Computed values

- Co2NiGe2 in R3m, no. 160, +1.6% strain along [11-20], no Poisson relaxation: SevenNet-l3i5 (machine-learned potential) minimum optical phonon frequency ω_min at the Γ point (imaginary modes negative) 125.1 1/cm
- Pb6SSe3Te2 in Pmm2, no. 25: DFT-HSE06 calculated minimum direct band gap 0.717 eV, hole effective mass (harmonic mean over directions) 0.121 m₀
- RbKNa2MgZn3P4 in Cm, no. 8: PET-OMAD-S (machine-learned potential) bulk modulus B 29 GPa
- Al5AsSb4 in R3m, no. 160: DFT-PBEsol calculated VBM–CBM gap 0.4 eV
- BaSrF4 in P4/mmm, no. 123: MS1 electron effective mass 0.57 m₀
- Cd3ZnO4 in P-43m, no. 215, +0.5% equibiaxial strain in (110): WC calculated VBM–CBM gap 0.0 eV; vs measured: unstrained Cd3ZnO4 (alloy, Fm-3m): optical gap 2.8 eV
- Cu2CrS4 in P-42m: DFT (LDA) volume per atom 19 Å3/atom
- LuAlTa2O8 in Imm2, no. 44: DFT (LDA) calculated minimum direct band gap 2.740 eV